Compound; Symmetry; Case; measured; Method; Remark; Result
GaScAl2O6; R3; -; -; SevenNet-l3i5 (machine-learned potential); -; bulk modulus 200 GPa
SiGe; P1; Ge_i^0 defect, Ge-rich case, periodic cell with 36 atoms; -; PET-OMat-S (machine-learned potential); -; formation energy 2.88 eV
ferroelectric LiTaO3; -; Li_i^0 defect, supercell of 40 atoms; -; PBEsol; doubtful; "net spin moment of the cell 0.086 μB; largest spin moment on one atom 0.018 μB"
Au2PbP2; Cmcm; neutral Au vacancy (2-fold site), 30-atom cell; -; PBEsol; -; density of states within about 0.4 eV of the Fermi level 0.319 states/eV per atom
Ta2O5(010); Cmmm; 6.6 Å thick film; bulk Ta2O5 (Amm2): band gap 4.0 eV (powder, diffuse reflectance); LAK; -; theoretical smallest direct gap 3.520 eV
β-Cu2HgI4(101); -; 16.7 Å thick film; -; PBE; -; ionization energy 5.25 eV
In2GaAlP4(010); Cm; 10.0 Å thick film; -; r2SCAN; -; "mean distance to the nearest neighbour 2.396 Å; distance between the film's outermost nuclei 8.592 Å; shortest distance between two atoms 2.314 Å"
β-Si3N4(0001); -; 5.9 Å thick film; Si3N4 (amorphous): electron affinity 2.1 eV; HSE06@PBE; -; electron affinity 3.48 eV
InGaN2; P-4m2; Ga_In^0 defect, 32-atom supercell, referenced to the pure elements; -; PBE+D3(BJ); doubtful: it includes the strain energy of another functional's geometry; formation energy -0.98 eV
PtCuAl4; I422; (100) surface, 6.1 Å film; -; WC; doubtful; density of states within about 0.2 eV of the Fermi level 0.497 states/eV per atom
SrSnS2; P21/c; -; -; PBEsol; -; formation energy -1.36 eV per atom
GaAlN2; P3m1; P substituting for N (next to 3 Al and 1 Ga), 1 in 18; -; PBEsol; -; substitution energy 3.43 eV
Cd2TiSnO6; R3; In substituting for Cd (site 1 of 2), 1 in 8; -; r2SCAN; -; "lattice constant a 5.407 Å; lattice constant c 14.86 Å; mean distance from the doped site to its 6 nearest neighbours 2.229 Å; change in volume per atom 0.088 %"
ScCu3(100); I4/mmm; 3.9 Å thick film; -; PBE; -; surface energy 1.29 J/m²
AuBr; P42/ncm; freestanding sheet, layer number N = 1; -; r2SCAN+D3(BJ); -; electron affinity 3.21 eV
MnTe2(001); Pa-3; 9.6 Å thick film; -; PBE; -; work function 4.66 eV
Ge2SiN4; R3m; -; -; LDA; -; "theoretical widest gap near the Fermi level 1.864 eV; theoretical gap between filled and empty levels 1.864 eV"
β-tridymite SiO2; P63/mmc; -; SiO2 (phase not stated): band gap 9.0 eV (300 K); HSE06@PBE; -; theoretical band gap 7.08 eV
Al; I4/mmm; -; Al (Fm-3m): volume 16.41 Å³/atom (diffraction); AM05; -; volume 15.9 Å³ per atom
AuZr2; I4/mmm; (001) surface, 17.1 Å film; -; PBE; doubtful: it includes the strain energy of another functional's geometry; surface energy 2.14 J/m²
WTiC2(10-10); R-3m; 5.3 Å thick film; -; PBE; -; work function 4.40 eV
Au4Cu(001); C2/m; 5.8 Å thick film; -; PBEsol; -; work function 5.34 eV
TiTaSi4(010); Amm2; 5.3 Å thick film; -; PET-OMAD-S (machine-learned potential); -; surface energy 2.11 J/m²
rocksalt InN(001); Fm-3m; 11.6 Å thick film; -; PBE; doubtful: it includes the strain energy of another functional's geometry; surface energy 0.67 J/m²
GaAl(100); Aem2; 13.7 Å thick film; -; PBE; -; work function 4.14 eV
HfZrVSe6; P3m1; freestanding sheet, layer number N = 1; -; PBE+D3(BJ); -; magnetic moment 0.20 μB per atom
CaPd2Ge2(100); I4/mmm; 8.5 Å thick film; -; PBEsol; -; work function 4.14 eV
Ni4MnCu3; I4/mmm; Pd_Cu defect (next to 4 Cu and 8 Ni), with 16.7% palladium; -; PBEsol; doubtful; "density of states within about 0.4 eV of the Fermi level 0.958 states/eV per atom; spin polarisation near the Fermi level -25.75 %"
PbSiC2; P3m1; Ga_Si defect (site 2 of 3), 1/9 substitution; -; PBE; doubtful; "net spin moment of the cell 0.000 μB; largest spin moment on one atom 0.000 μB"
Sr2CaMoO6; Fm-3m; -; Sr2CaMoO6 (P21/c): volume 13.79 Å³/atom (diffraction); PBE; -; volume 14.4 Å³ per atom
Ag3In; -; (10-10) film, about 8 Å thick, with Sn for the outermost In; -; PBEsol; doubtful; density of states within about 0.2 eV of the Fermi level 0.339 states/eV per atom
TiHfCN; I-4m2; V_C^0 defect (next to 2 Hf and 4 Ti), 32-atom supercell, referenced to the pure elements; -; PBEsol; -; formation energy 0.93 eV